Calculated properties

PdRuGe in F-43m by DFT-PBEsol → mean atomic volume 16 Å³/atom
B2 CoAl in Pm-3m by PET-OMat-S (machine-learned potential) → mean atomic volume 12 Å³/atom
half-Heusler lithium zinc nitride by DFT-PBEsol → mean atomic volume 10 Å³/atom; vs expt.: volume 9.67 Å³/atom (diffraction)
rock-salt ScAs in Fm-3m by DFT-PBEsol → mean atomic volume 20 Å³/atom; vs expt.: volume 20.39 Å³/atom (diffraction)
table salt, at 6 GPa by DFT-PBE → mean atomic volume 19 Å³/atom; vs expt.: NaCl (Fm-3m) at ambient pressure: volume 21.99 Å³/atom (293 K, diffraction)
hexagonal ZrRuNb<sub>2</sub>N<sub>4</sub> in P-6m2 by DFT-r2SCAN → mean atomic volume 11 Å³/atom
trigonal silicon(IV) sulfide in P3<sub>2</sub>21 by DFT (LDA) → mean atomic volume 20 Å³/atom; vs expt.: SiS2 (I-42d): volume 21.34 Å³/atom (diffraction)
rhombohedral calcium titanium oxide in R-3 by optB88-vdW → mean atomic volume 12 Å³/atom; vs expt.: CaTiO3 (Pnma): volume 11.18 Å³/atom (298 K, diffraction)
rhombohedral germanium monotelluride, +0.8% biaxial strain in the (0001) plane by SCAN → mean atomic volume 27 Å³/atom; vs expt.: unstrained GeTe (Fm-3m): volume 27.16 Å³/atom (diffraction)
trigonal AlB<sub>2</sub>N<sub>2</sub>P in P3m1, -2% biaxial strain in the (0001) plane by MACE-MPA-0 (machine-learned potential) → mean atomic volume 9 Å³/atom
tetragonal IrPtNiAl<sub>3</sub> in P4mm by DFT-PBEsol → mean atomic volume 13 Å³/atom
aluminium nitride by PET-OMat-S+D3(BJ) (machine-learned potential) → mean atomic volume 10 Å³/atom; vs expt.: volume 10.43 Å³/atom (diffraction)
LiF in Fm-3m by PET-OMAD-S (machine-learned potential) → mean atomic volume 8 Å³/atom; vs expt.: volume 8.17 Å³/atom (diffraction)
MgZnO2 in P3m1 by DFT-PBEsol → mean atomic volume 12 Å³/atom
A15 V<sub>3</sub>Ge by DFT-r2SCAN → mean atomic volume 13 Å³/atom; vs expt.: volume 13.61 Å³/atom (diffraction)
fluorite-type CoSi2 in Fm-3m, at 5 GPa by DFT-PBE → mean atomic volume 13 Å³/atom; vs expt.: CoSi2 (Fm-3m) at ambient pressure: volume 12.87 Å³/atom (diffraction)
trigonal ScGaN<sub>2</sub> in P3m1, at 15 GPa by PET-OMat-S (machine-learned potential) → mean atomic volume 12 Å³/atom
Ni3Ti2S2 in R-3m by PET-OMat-S (machine-learned potential) → mean atomic volume 14 Å³/atom
cubic Y<sub>2</sub>ZnHg in Fm-3m by PET-OMAD-S (machine-learned potential) → mean atomic volume 23 Å³/atom
rock-salt SrO in Fm-3m, -2% biaxial strain in the (001) plane by rigid-ion Morse (force field) → mean atomic volume 16 Å³/atom; vs expt.: unstrained SrO (Fm-3m): volume 17.01 Å³/atom (diffraction)
rhombohedral barium titanium oxide, +0.5% biaxial strain in the (0001) plane by DFT-r2SCAN → mean atomic volume 13 Å³/atom; vs expt.: unstrained BaTiO3 (R3m): volume 12.84 Å³/atom (diffraction)
hexagonal ScAgO<sub>2</sub> in P6<sub>3</sub>/mmc by revTPSS → mean atomic volume 14 Å³/atom
TiNbC in P3m1 by PET-MAD-S 1.6 (machine-learned potential) → mean atomic volume 14 Å³/atom
zinc-blende beryllium telluride, +3.6% biaxial strain in the (110) plane by PET-MAD-S 1.6 (machine-learned potential) → mean atomic volume 24 Å³/atom